According to r²SCAN+D4, AgCuTl2S4 [I-4] has a theoretical band gap of 0.0 eV.
At the HSE06 hybrid DFT level, CoB [Cmcm] (+3.38% shear strain between [010] and [100]) (remark: without LO-TO splitting) shows a highest optical phonon frequency at Γ of 726 cm⁻¹.
At the r2SCAN meta-GGA level, ScPd4InGa2 [P4/mmm] shows a ΔHf of -0.7 eV atom⁻¹.
At the MS1 level, palladium telluride (PdTe2) [P-3m1] (-1% uniaxial strain along [11-20]) shows a volume per atom of 24 Å3/atom. Experiment gives unstrained PdTe2 (P-3m1) a volume of 23.90 Å³/atom (113 K, diffraction).
At the HSE06 hybrid DFT level, L12 Mn3Ge [Pm-3m] (remark: doubtful) shows a volume per atom of 17 Å3/atom.
At the r²SCAN+D4 level, RbBa2TlI6 [R3] shows a volume per atom of 53 Å3/atom.
At the HSE06 hybrid DFT level, AlGa3N2Sb2 [Cmm2] shows a volume per atom of 18 Å3/atom.
At the DFT (PBEsol) level, Ga2Al3As5 [Cm] (-0.8% uniaxial strain along [100]) shows a frequency of the lowest Γ-point optical mode (negative values denote imaginary frequencies) of 68.81 cm⁻¹.